Calculated properties

Within DFT-LDA, CuGa2AsSe2 (space group I-4m2) is found to have a volume of 21.5 Å³/atom.
TaAu2 (space group P6/mmm) was studied in DFT (r2SCAN), where its volume equals 17.1 Å³/atom.
ZrSi2 (space group Cmmm) was studied in DFT (PBEsol), where its volume equals 16.5 Å³/atom. In the lab, ZrSi2 (Cmcm) shows a volume of 16.79 Å³/atom (diffraction).
Cd3Zn2Se2Te3 (space group Imm2) (+2% biaxial strain in the (010) plane) was studied in hybrid DFT (HSE06), where its volume equals 30.8 Å³/atom.